Computed values

GaIn5Se6, 2D slab; PBE0@PBE; calculated electronic band gap: 3.08 eV
alpha-lithium metaaluminate (R-3m, #166), (11-20)-oriented surface, t_film = 7.1 Å; PBEsol+D3(BJ); calculated electronic band gap: 3.29 eV
scandium(III) oxide (R-3, #148); HSE03; calculated electronic band gap: 5.68 eV; vs lab value: Sc2O3 (Ia-3): band gap = 6.0 eV (approximate)
ordered In0.5Ga0.5N (Pmc21, #26); HSE06; calculated electronic band gap: 1.61 eV; vs lab value: In0.5Ga0.5N (alloy, wurtzite, P63mc): band gap = 1.75 eV (film, 295 K, optical absorption)
ordered Hf0.6Zr0.4S1.8Se0.2 (Cm, #8), 2D slab, number of layers: 1; LDA; calculated electronic band gap: 0.94 eV
InGa2ScN4 (P-42m); PBEsol; calculated electronic band gap: 1.74 eV
niobium mononitride, film with its surfaces parallel to the (10-10) planes, thickness ≈ 10 Å, Mo substituted for the outermost Nb; r2SCAN; calculated electronic band gap: 0.00 eV
AlGaO3 (R-3, #148), (0001)-oriented surface, t_film = 8.9 Å; WC; calculated electronic band gap: 3.47 eV; vs lab value: AlGaO3 (alloy, R-3c): band gap = 6.45 eV (film, XPS energy-loss onset)
AuInO2 (R-3m, #166), (10-10)-oriented surface, t_film = 3.8 Å; PBEsol; calculated electronic band gap: 0.00 eV
monoclinic aluminium niobate, (100)-oriented surface, t_film = 17.4 Å; HSE06@PBE; calculated electronic band gap: 5.21 eV
GePtSiTi (Pmn21, #31), (100)-oriented surface, t_film = 7.3 Å; r2SCAN; calculated electronic band gap: 0.00 eV
MoSiO4 (Cmmm), (100) surface, 6.3 Å film; PBE; calculated electronic band gap: 0.00 eV
ordered In0.75Al0.25As0.625P0.125Sb0.25 (Imm2, #44); HSE06; calculated electronic band gap: 0.67 eV
HfO2 (P42/nmc); MS2; calculated electronic band gap: 4.85 eV; vs lab value: HfO2 (phase not stated): band gap = 5.6 eV (approximate, gate dielectric)
AlBN2 (Amm2, #38); HSE06@PBE; calculated electronic band gap: 4.34 eV
AsGa3Sb2 (I-4m2, #119), (100)-oriented surface, t_film = 4.2 Å; LDA; calculated electronic band gap: 0.72 eV
AlCN3Nb3 (Pmm2, #25); r2SCAN; calculated electronic band gap: 0.00 eV
Mg3SSeTe (P3m1), (11-20) surface, 8.6 Å film; PBE0@PBE; calculated electronic band gap: 3.77 eV
Al3As2P (P3m1, #156); PBE0@PBE; calculated electronic band gap: 2.73 eV
C2GaV (P3m1, #156), (11-20)-oriented surface, t_film = 6.7 Å; PBEsol; calculated electronic band gap: 0.00 eV
zincblende gallium(III) arsenide (F-43m, #216), (110)-oriented surface, t_film = 8.0 Å; r2SCAN; calculated electronic band gap: 1.25 eV; vs lab value: bulk GaAs (F-43m): band gap = 1.42 eV (300 K, bulk)
NiPtSi2 (Pmn21, #31), (010)-oriented surface, t_film = 10.8 Å; r2SCAN; calculated electronic band gap: 0.00 eV
As2CdHfO8 (I-4m2, #119), (100)-oriented surface, t_film = 6.9 Å; PBEsol; calculated electronic band gap: 2.73 eV
ordered Ga1.5Al0.5O3 (Cm, #8); LDA; calculated electronic band gap: 2.84 eV; vs lab value: Ga1.5Al0.5O3 (alloy, monoclinic beta, C2/m): band gap = 5.15 eV (film, XPS energy loss onset)
FePTe3 (R-3, #148), 2D slab, number of layers: 1; r2SCAN+rVV10; calculated electronic band gap: 0.36 eV
MgPb (C2/m, #12), (100)-oriented surface, t_film = 21.9 Å; LDA; calculated electronic band gap: 0.00 eV
SeTe5 (P2, #3), (100)-oriented surface, t_film = 11.6 Å; rSCAN; calculated electronic band gap: 0.45 eV
Ni3PdSiGe3 (Pm); PBEsol; calculated electronic band gap: 0.00 eV
MnP-type platinum monogermanide (Pnma, #62), (010)-oriented surface, t_film = 7.4 Å; LDA; calculated electronic band gap: 0.00 eV; vs lab value: bulk PtGe (B31, Pnma): band gap = 0 eV (a metal, no gap)
C49-titanium disilicide; RPBE; calculated electronic band gap: 0.00 eV; vs lab value: band gap = 0 eV (C49, metallic, no gap)
Cu5Pd (C2/m, #12), (100)-oriented surface, t_film = 12.7 Å; PBE; calculated electronic band gap: 0.00 eV
ordered HfZr0.5Ti1.5CN2 (Amm2, #38); PBE; calculated electronic band gap: 0.00 eV